At the MACE-MPA-0 (machine-learned potential) level, Ti<sub>3</sub>NbC<sub>4</sub> (space group Pmmm, no. 47) shows a lowest Γ-point phonon frequency excluding acoustic modes (imaginary reported as negative) of 188.2 1/cm.
According to SCAN+rVV10, GaAlZnSe<sub>3</sub>Te (space group P1, no. 1) (remark: doubtful: the cell isn't fully relaxed) has a heat of formation of -0.70 eV per atom.
According to MACE-MPA-0 (machine-learned potential), PbTiSr<sub>2</sub>O<sub>6</sub> (space group Fm-3m, no. 225) has a heat of formation of -2.52 eV per atom.
According to HSE06, Zn<sub>3</sub>PbSe<sub>2</sub>Te<sub>2</sub> (space group R3m, no. 160) (constrained to the HgZn<sub>3</sub>Se<sub>2</sub>Te<sub>2</sub> lattice) has a calculated bandgap energy of 1.29 eV.
At the PBEsol level, Hg<sub>2</sub>CdS<sub>2</sub>Se (space group R3m, no. 160) shows a G<sub>VRH</sub> of 15.43 GPa, an E<sub>VRH</sub> of 42.46 GPa, a C11 of 80.20 GPa, a C12 of 49.22 GPa, a C13 of 40.63 GPa and a C33 of 89.67 GPa.
According to HSE06, HfBaSb<sub>2</sub> (space group C2/m, no. 12) has a calculated bandgap energy of 0.00 eV.
At the PET-MAD-S 1.6 (machine-learned potential) level, ordered Ba<sub>0.5</sub>Sr<sub>0.5</sub>Te (space group R3m, no. 160) shows a G<sub>VRH</sub> of 17.39 GPa, an E<sub>VRH</sub> of 44.27 GPa, an E − E(P4/mmm) of 42.40 meV per atom, an isotropic Poisson ratio (VRH) of 0.272, a polycrystalline longitudinal elastic wave velocity v<sub>l</sub> of 3.367 km s⁻¹ and a speed of sound (shear waves, polycrystal) of 1.883 km s⁻¹.
At the r2SCAN+rVV10 level, AgNiTi<sub>4</sub> (space group P4/mmm, no. 123) shows a mean density of states in a window of roughly ±0.4 eV centred on E<sub>F</sub> of 0.697 states/eV per atom.
At the HSE06 level, BiAgO<sub>2</sub> (space group C2/m, no. 12) shows a mass per unit volume of 7.585 g cm⁻³, an average nearest-neighbor distance of 2.074 Å, an a-axis length of 12.57 Å, a b-axis length of 3.533 Å, a lattice constant c of 6.936 Å and a conventional-cell β of 97.60 deg.
According to vdW-DF2, Sc<sub>2</sub>S (space group P4/nmm, no. 129) has a lowest Γ-point phonon frequency excluding acoustic modes (imaginary reported as negative) of 104.6 1/cm.
Experimentally, LuTaO4 (P2/c) has a volume of 11.92 Å³/atom (diffraction). At the MACE-MPA-0+D3(BJ) (machine-learned potential) level, M'-LuTaO4 (space group P2/c) shows a mean atomic volume of 11.8 A^3/atom.
According to HSE06, ordered W<sub>0.5</sub>Mo<sub>0.5</sub>Si<sub>0.5</sub>Ge<sub>1.5</sub> (space group Cm, no. 8) has a mean atomic volume of 14.5 A^3/atom.
According to r²SCAN, AuPd (space group I41/amd) (remark: doubtful: the average over energy may be far from the value at the Fermi level itself, and can even change the other way) has a mean density of states in a window of roughly ±0.2 eV centred on E<sub>F</sub> of 0.532 states/eV per atom.
At the r²SCAN level, CdRb<sub>4</sub>P<sub>2</sub> (space group R-3m, no. 166) shows an electron effective mass of 0.28 m₀.
At the HSE06 level, Al<sub>2</sub>V<sub>3</sub>HfC<sub>2</sub> (space group P3m1, no. 156) shows a mean density of states in a window of roughly ±0.2 eV centred on E<sub>F</sub> of 0.379 states/eV per atom.
According to LDA, GaMnV (space group I4mm, no. 107) (constrained to the VMnAl lattice) has a mean density of states in a window of roughly ±0.2 eV centred on E<sub>F</sub> of 1.088 states/eV per atom and an average band velocity magnitude at E<sub>F</sub> of 1.992 10⁵ m/s.